First-principles data

| Formula | Symmetry | System | Functional | Remark | Result | measured |
|---|---|---|---|---|---|---|
| Zr<sub>2</sub>InN | No. 166 | - | DFT-PBEsol | - | minimum optical phonon frequency ω<sub>min</sub> at the Γ point (imaginary modes negative) 89.87 cm⁻¹ | - |
| cubic spinel MgV<sub>2</sub>O<sub>4</sub> | - | +3% biaxial strain in the (001) plane, other dimensions held | r2SCAN-L | not the ground state | average DOS within approximately ±0.4 eV of the Fermi level 0.548 states/eV per atom; spin polarization ratio near the Fermi energy 99.23 %; largest on-site spin moment 1.842 Bohr magnetons | MgV2O4 (Fd-3m): ordered moment 0.47 μB (for V, the component along c, at a low temperature, by neutron diffraction, on a single crystal) |
| ordered Hf<sub>0.75</sub>Zr<sub>0.25</sub>Se<sub>2</sub> | No. 10 | - | vdW-DF3-opt2 | doubtful: the gap is so narrow that the bands may be crossed or inverted | calculated band gap 0.0 eV | - |
| FePt<sub>2</sub>Ni | No. 123 | -0.75% uniaxial strain along [001] | HSEsol | - | calculated band gap 0.0 eV | - |
| MgZr<sub>2</sub>O<sub>5</sub> | No. 63 | - | rigid-ion Morse (force field) | - | volume 14 Å^3/atom | - |
| K<sub>2</sub>InCoO<sub>4</sub> | No. 8 | - | r2SCAN+rVV10 | - | largest on-site spin moment 1.720 Bohr magnetons | - |
| scandium orthovanadate | No. 13 | - | DFT-PBEsol | - | minimum optical phonon frequency ω<sub>min</sub> at the Γ point (imaginary modes negative) 82.55 cm⁻¹; relative permittivity ε<sub>r</sub> (electronic contribution, averaged over directions) 6.713; isotropically averaged refractive index n(λ → ∞) 2.591 | - |
| Ca2Zn3SSe4 | R3m | - | r2SCAN+D3(BJ) | - | directionally averaged hole effective mass (harmonic mean) 0.510 m_e | - |
| L10 CoPt | P4/mmm | +2.4% uniaxial strain along [110] | PBEsol+DMFT | - | largest long-lived d-shell local moment in the paramagnetic state 1.429 Bohr magnetons; largest instantaneous d-electron local moment 1.857 Bohr magnetons; quasiparticle mass enhancement factor m*/m<sub>b</sub> 3.338 | - |
| HfThF<sub>8</sub> | No. 119 | - | PET-MAD-S 1.6 (machine-learned potential) | - | volume 14 Å^3/atom | - |
| Ag<sub>2</sub>HgSnSTe<sub>3</sub> | No. 8 | - | SG4 | - | minimum optical phonon frequency ω<sub>min</sub> at the Γ point (imaginary modes negative) 21.32 cm⁻¹ | - |
| ordered InSb<sub>0.75</sub>P<sub>0.25</sub> | No. 8 | - | PET-MAD-S 1.6 (machine-learned potential) | - | polycrystalline longitudinal sound velocity 3.711 km s⁻¹; speed of sound (shear waves, polycrystal) 1.971 km s⁻¹; Debye temperature Θ<sub>D</sub> from the average sound velocity 205.6 K | - |
| 1T-vanadium(IV) sulfide | - | -1.2% uniaxial strain along [11-20] | rVV10 | without LO-TO splitting | ω<sub>max</sub>(Γ) 404 cm⁻¹ | unstrained VS2 (P-3m1): highest zone-centre phonon 390 cm⁻¹ (powder, 5 K, far-infrared absorption in a CsI pellet) |
| GaBr<sub>2</sub>I | No. 12 | - | rVV10 | - | calculated E<sub>g</sub> (direct) 1.504 eV | - |
| PbZn<sub>2</sub>HgSe<sub>2</sub>Te<sub>2</sub> | No. 8 | - | DFT (LDA) | without LO-TO splitting | ω<sub>max</sub>(Γ) 222 cm⁻¹ | - |
| V<sub>2</sub>CSn MAX phase | - | - | PET-OMat-S (machine-learned potential) | - | minimum optical phonon frequency ω<sub>min</sub> at the Γ point (imaginary modes negative) 70.43 cm⁻¹ | - |